Calculated properties

[GW (G0W0@r²SCAN)] CsRbAuP (Amm2): calculated largest energy gap near the Fermi level = 1.354 eV, calculated electronic gap between occupied and empty levels = 1.354 eV
[GGA-PBEsol] FeCoSb4 (P2/m), neutral Co-on-Fe antisite, 24-atom cell, from the pure elements: E_form = -0.35 eV
[HISS] Lu2MoO6 (I-42m), (101) facet, 11.6 Å film: calculated band-gap energy = 5.39 eV
[r²SCAN] Ag2CdSiSSe3 (Cm): electron effective mass m* = 0.14 mₑ
[HSE] Ti2Nb5Mo (I4/mmm), (100) facet, 9.1 Å film: calculated band-gap energy = 0.00 eV
[HISS] NaMgCuF6 (P312), neutral H at an interstitial site, 27-atom cell (remark: doubtful): calculated largest energy gap near the Fermi level = 4.081 eV
[HISS+SOC] Mo5S3Se7 (Cm), sheet, 2 layers (remark: doubtful): conduction band minimum below the vacuum level = 4.18 eV
[r²SCAN-L] Zr6PdIn (Pm-3), substitutional Zn impurity at the In site, 1 in 4: DOS within ~0.4 eV of EF = 1.104 states/eV per atom
[HSEsol] monoclinic MgWO4, substitutional Sr impurity at the W site, 1 in 8: calculated largest energy gap near the Fermi level = 2.523 eV, calculated electronic gap between occupied and empty levels = 2.523 eV, net μ_spin per cell = 4 Bohr magnetons, maximum site-projected spin moment = 0.843 Bohr magnetons [expt.: undoped MgWO4 (wolframite, monoclinic, P2/c): band gap 4.06 eV]
[r²SCAN] SrCuO6I (P312), (11-20) facet, 5.1 Å film: conduction band minimum below the vacuum level = 5.50 eV
[r²SCAN+D3(BJ)-ATM] MgCu2Se2 (R-3m), (11-20) facet, 7.8 Å film: conduction band minimum below the vacuum level = 3.85 eV
[MACE-MPA-0 (machine-learned potential)] Mo2Se3Te (R3m), neutral vacancy on the Te sublattice, 24-atom cell, from the pure elements (remark: doubtful: it includes the strain energy of another functional's geometry): E_form = 1.53 eV
[HSE] hexagonal LiO (P63/mmc), Fe substituting for Li (site 1 of 2), 1 in 36: calculated largest energy gap near the Fermi level = 1.589 eV, calculated electronic gap between occupied and empty levels = 0.534 eV, net μ_spin per cell = 1 Bohr magnetons, maximum site-projected spin moment = 0.637 Bohr magnetons [expt.: undoped LiO (P63/mmc): optical gap 3.0 eV (powder, 295 K, UV/Vis diffuse reflectance)]
[GGA-PBEsol] MgY2Sc, (110) film, about 7 Å thick: vacuum work function = 3.20 eV
[HSE] Mg2GeO4 (Pbam), (010) facet, 18.0 Å film: ionization potential (IP) = 7.55 eV
[HISS] Mn6FeCo5 (Immm): net magnetization = 2.67 μ_B/atom